We ran DFT (PBE) on Hf4Zr2C3N3 (space group Cm, no. 8) and found that its shortest Zr nearest-neighbour distance is 2.289 Å and its largest Zr–ligand distance in the first coordination shell is 2.374 Å.
When Y2SSe2 (space group P-6m2, no. 187) is calculated with rSCAN, the me* is 0.82 m_e.
We ran HSE06@PBE on InAl7N8 (space group P3m1) (on the lattice of GaAl7N8) and found that its calculated Eg^dir is 2.732 eV.
We ran DFT-LDA on barium zirconium titanium oxide (Ba2ZrTiO6) (space group P4/mmm, no. 123) (at 8 GPa) and found that its a is 4.010 Å, its length of lattice vector c is 7.953 Å, its volumetric mass density is 6.619 g/cc, its average nearest-neighbor distance is 2.125 Å, its shortest Zr nearest-neighbour distance is 2.005 Å and its largest Zr–ligand distance in the first coordination shell is 2.079 Å.
When strontium indium aluminum oxide (SrInAlO4) (space group R3m, no. 160) is calculated with DFT (PBE), the directional harmonic mean hole mass ⟨1/mh*⟩⁻¹ is 6.455 m_e.
When ordered W0.5Mo0.5O3 (space group P4/mmm, no. 123) is calculated with revTPSS (remark: doubtful: the gap is so narrow that the bands may be inverted), the directional harmonic mean hole mass ⟨1/mh*⟩⁻¹ is 1.694 m_e.
When SnGe2Si3N8 (space group Pm) (-1.2% biaxial strain in the (010) plane) is calculated with DFT (r2SCAN), the lowest zone-center optical phonon frequency (negative if imaginary) is 93.21 cm-1, the mean clamped-ion dielectric constant is 4.596 and the static refractive index n(0) averaged over directions is 2.144.
When gallium aluminum phosphide (GaAl2P3) (space group P3m1, no. 156) (on the lattice of GaAl2As3) is calculated with DFT (PBE), the lowest zone-center optical phonon frequency (negative if imaginary) is 88.13 cm-1.
When Bi3V3N8 (space group Pm) is calculated with DFT (PBE), the shortest Bi nearest-neighbour distance is 2.200 Å and the largest Bi–ligand distance in the first coordination shell is 2.324 Å.
We ran DFT (PBE) on a nanosheet of lead(II) oxide and found that its electron affinity χ is 1.98 eV.
We ran hybrid DFT (HSE06) on aluminum thiophosphate (space group I222, no. 23) (+2.4% biaxial strain in the (001) plane) and found that its calculated band gap is 3.49 eV.
When lead hafnium titanium oxide (Pb3HfTi2O9) (space group Pmm2, no. 25) is calculated with HSE03, the calculated Eg^dir is 3.397 eV.
We ran PBE+D3(BJ) on NaCl-type barium telluride (-1.5% uniaxial strain along [111]) and found that its strain-induced change in total energy is 0.871 meV atom⁻¹ and its σ (uniaxial, tension positive) is -0.410 GPa.
When a nanosheet of tungsten disulfide (-2% biaxial strain in its plane) is calculated with PBEsol+SOC, the electron affinity χ is 5.49 eV.
When zinc oxide (space group P4_2/mnm, no. 136) (at 3 GPa) is calculated with DFT-LDA, the volume per atom is 11.6 A^3/atom. When ZnO (P63mc) at ambient pressure is measured, the volume is 11.90 Å³/atom (293 K, diffraction).
We ran revTPSS on calcium zirconium titanium oxide (Ca2ZrTiO6) (space group P4mm, no. 99) and found that its calculated Eg^dir is 3.234 eV.
When AlBNAs (space group P-6m2, no. 187) (-2% uniaxial strain along [11-20]) is calculated with PBE+D3(BJ), the volume per atom is 14.7 A^3/atom.
When zinc-blende gallium nitride (space group F-43m, no. 216) (+3% biaxial strain in the (001) plane) is calculated with DFT (PBEsol), the static dielectric constant is 11.1. In the lab, unstrained GaN (zincblende, F-43m) shows a static permittivity of 9.3.
We ran PW91 on lutetium iron oxide (LuFe2O4) (space group C2/m, no. 12) (+1% biaxial strain in the (001) plane) and found that its net spin moment is 0.00 Bohr magnetons per atom. Measurements on unstrained LuFe2O4 (R-3m) find a net moment of 0.414 μB/atom (a saturated moment, from the magnetisation).
We ran MACE-MPA-0 (machine-learned potential) on wurtzite gallium arsenide and found that its volume per atom is 23.7 A^3/atom. When GaAs (F-43m) is measured, the volume is 22.59 Å³/atom (diffraction).
When sodium copper selenide (NaCuSe) (space group P4/nmm, no. 129) (+1.2% uniaxial strain along [110]) is calculated with DFT (PBEsol) (remark: doubtful), the average transverse strain is -0.525 %.
We ran MACE-MPA-0+D3(BJ) (machine-learned potential) on cubic double perovskite Ba2BiTaO6 and found that its volume per atom is 16.2 A^3/atom.
We ran DFT-LDA on Si3As4 (space group I-43d) (remark: without LO-TO splitting) and found that its ω_max(Γ) is 392 cm-1.
When La3VO7 (space group Cmcm) is calculated with PBE+U, the a is 11.17 Å, the lattice constant b is 7.422 Å and the length of lattice vector c is 7.640 Å.